First-principles data

crystal  symmetry  method  result  observed
NiNb2O6  Pbcn  vdW-DF2  cell length a 14.312 angstrom; lattice constant b 5.862 angstrom; cell length c 5.153 angstrom  a = 14.023, b = 5.677, c = 5.018 Å (columbite, orthorhombic, 300 K, Pbcn setting, powder XRD, on the paper's own axes)
antifluorite K2Te  -  B3LYP  cell length a 8.282 angstrom  a = 8.15 Å (fluorite, X-ray diffraction)
FeAl2O4 spinel  -  revPBE  cell length a 8.262 angstrom  a = 8.15 Å (hercynite, spinel, 298 K, X-ray diffraction)
CsBi4Te6  C2/m  GGA-PBEsol  cell length a 51.579 angstrom; lattice constant b 4.380 angstrom; cell length c 14.357 angstrom; β 101.35 °  a = 51.92, b = 4.402, c = 14.512 Å (single crystal, 293 K, single-crystal X-ray diffraction, on the paper's own axes)
tetragonal LaAuSb2  No. 129  revPBE+D3  cell length a 4.408 angstrom; cell length c 10.215 angstrom  a = 4.434, c = 10.472 Å (tetragonal ZrCuSi2 type, powder XRD)
K2CrO4  Pnma  rev-vdW-DF2  cell length a 7.641 angstrom; lattice constant b 5.868 angstrom; cell length c 10.346 angstrom  a = 7.663, b = 5.922, c = 10.388 Å (diffraction, on the paper's own axes)
orthorhombic NiB  No. 63  r²SCAN0  cell length a 2.855 angstrom; lattice constant b 7.292 angstrom; cell length c 2.963 angstrom  a = 2.93 Å (oC8, on the paper's own axes)
tetragonal PtS  -  PBE+D3  cell length a 3.473 angstrom; cell length c 6.114 angstrom  a = 3.47, c = 6.109 Å (tetragonal)